First-principles data

Formula  Space group  System  Method  Remark  Result  measured
BaZrO3  I4/mcm  ε_biax = +1.5% in the (001) plane  DSH  -  computed direct band gap 5.841 eV  unstrained BaZrO3 (cubic perovskite, Pm-3m): smallest direct gap 4.89 eV (UV-visible transmittance)
wurtzite BN  -  -1.2% strain applied along the [1-100] axis  GGA-PBEsol  -  computed direct band gap 8.217 eV  BN (hexagonal (h-BN), P63/mmc): smallest direct gap 6.4 eV (film, 300 K, photocurrent spectroscopy)
Pb3O4  Pbam  ε_biax = -1.5% in the (100) plane  r²SCAN  -  computed direct band gap 1.964 eV  -
Ag2ZnGeSeTe3  Cm  in the unit cell of Ag2CdGeSeTe3  HSE  doubtful  computed direct band gap 0.290 eV  -
Ga2AlN3  I-4m2  -0.8% uniaxial strain along [110]  LC-ωPBE  -  computed direct band gap 9.341 eV  Ga2AlN3 (alloy, P63mc): band gap 4.09 eV (film, photoluminescence peak)
ScGaAlN3  Imm2  -0.75% strain applied along the [010] axis  WC  -  computed direct band gap 2.008 eV  -
SbOCl  P4/nmm  -  RS-DDH  -  computed direct band gap 3.904 eV  -
Sr2K2AsPO8  Amm2  in the unit cell of Sr2Ag2AsPO8  DD-RSH-CAM+SOC  -  computed direct band gap 8.776 eV  -
GaAlBP3  P3m1  -  B1WC  -  computed direct band gap 2.087 eV  -
1T-TiS2  -  under +1.2% shear between [1-100] and [11-20]  HSE06+D3(BJ)  -  computed direct band gap 0.987 eV; elastic strain energy 0.577 meV per atom; shear stress τ 0.857 GPa  -
SnGe3Si6  I-4m2  -  MGGAC  -  computed direct band gap 0.946 eV  -
BaTiV2O8  P-3m1  -  LDA+U  -  computed direct band gap 2.429 eV  -
Cd3Be2S4Te  R3m  -  GGA-PBEsol  -  computed direct band gap 1.062 eV  -
CdZn3S3Se  Pmm2  -  HSE  -  computed direct band gap 2.593 eV  -
Bi2Se3  R-3c  -  optPBE-vdW  -  computed direct band gap 1.029 eV  Bi2Se3 (tetradymite, R-3m): band gap 0.27 eV (298 K)
InSbS3  Cmc21  +2.4% strain applied along the [010] axis  HSE06+D3(BJ)  -  computed direct band gap 1.779 eV; elastic strain energy 1.801 meV per atom; longitudinal stress in uniaxial tension (+) or compression (−) 0.999 GPa  -